First-principles data

compound, space group, case, experiment, theory, average volume per atom [Å³ per atom]
GaCoHfMg, "F-43m, no. 216", -, -, SevenNet-l3i5 (machine-learned potential), 16.2
AgNa3Te, "P63/m, no. 176", -, -, r2SCAN, 29.3
LuFCl2, C2/c, at 16 GPa, -, PBEsol, 16.0
SnCdK2S4, "I-4, no. 82", external pressure of 2 GPa, -, LDA, 24.6
Sr3As2, P-3m1, -, -, LDA, 30.5
Co3ZnGe2, "P6/mmm, no. 191", -, -, LDA, 13.1
AlPdSb, "F-43m, no. 216", -, -, HSE06, 19.9
ordered Ga0.5Al0.5N, "R-3m, no. 166", external pressure of 4.5 GPa, -, PBEsol, 8.7
In2PSb, R3m, -, -, LDA, 29.1
AlKC2O6, "R-3, no. 148", -, -, PET-OMat-S (machine-learned potential), 11.9
PbSe2, I4/mcm, -1.5% uniaxial strain along [100], -, GFN1-xTB (tight binding), 23.2
ordered Cs0.5Rb0.5MgAs, "P4mm, no. 99", -, -, PBEsol, 29.2
Mg2SrSi2, "I4/mmm, no. 139", -, -, SCAN+rVV10, 22.2
Pd2Ta3, "I4/mmm, no. 139", (001)-plane biaxial strain: +1%, -, PBEsol, 16.5
Pb2GaNbO6, I4/m, -, -, r2SCAN, 12.5
Se, "C2/m, no. 12", -, "Se (P21/c): volume 29.25 Å³/atom (150 K, diffraction)", HSE06+D3(BJ), 26.8
BaHBrCl, "Pm, no. 6", (001)-plane biaxial strain: -1%, -, r2SCAN+D4, 26.6
B1 InAs, -, -, InAs (F-43m): volume 27.79 Å³/atom (diffraction), GFN1-xTB (tight binding), 19.5
VB2, "R-3m, no. 166", -, "VB2 (P6/mmm): volume 7.93 Å³/atom (295 K, diffraction)", HSE06, 8.1
Ga2MoTi3, "P4/mmm, no. 123", -, -, r2SCAN, 15.7
Pt5Ag3, "Amm2, no. 38", -, -, PET-OMAD-S (machine-learned potential), 15.5
AlPd6Y, "P4/mmm, no. 123", -, -, MACE-MPA-0 (machine-learned potential), 16.5
BaCaI4, Cmmm, -, -, MACE-MPA-0 (machine-learned potential), 50.8
HGaO2, "Cmc21, no. 36", -, HGaO2 (Pnma): volume 8.19 Å³/atom (diffraction), rVV10, 9.2
GaZn2PN4, "I-4, no. 82", -, -, optB86b-vdW+U, 10.5
SrGa6, P4/mmm, -, -, r2SCAN+SOC, 20.8
Mg5CaAs4, "P-3m1, no. 164", (10-10)-plane biaxial strain: -3%, -, optB88-vdW, 21.8
ordered LuTa0.5Nb0.5O4, "I-4, no. 82", -, -, SevenNet-l3i5 (machine-learned potential), 12.1
Rh2AlSc, "Fm-3m, no. 225", -, -, HSE06, 14.7
Pb3MgSe2Te2, R3m, -, -, PET-OMat-S (machine-learned potential), 30.4
Sn7C, "Pmm2, no. 25", -, -, PBEsol, 29.1
ordered Cd0.25Mg0.5Zn0.25Se0.25Te0.75, "Amm2, no. 38", -, -, PBEsol, 30.4